revPBE predicts that Li2BeF4 (R-3) has an E_f of -3.0 eV atom⁻¹. In the lab, it shows a formation enthalpy of -2274 kJ/mol (298 K).
RPBE gives monoclinic WO2 a magnetic moment of 0.0 Bohr magnetons per atom.
rev-vdW-DF2 gives Cr2N (P-31m, trigonal) a magnetic moment of 0.0 Bohr magnetons per atom.
r2SCAN0 predicts that CuCsS6 (P-1, triclinic) has an atomic volume of 26 A^3/atom. In the lab, it shows a volume of 25.24 Å³/atom (diffraction).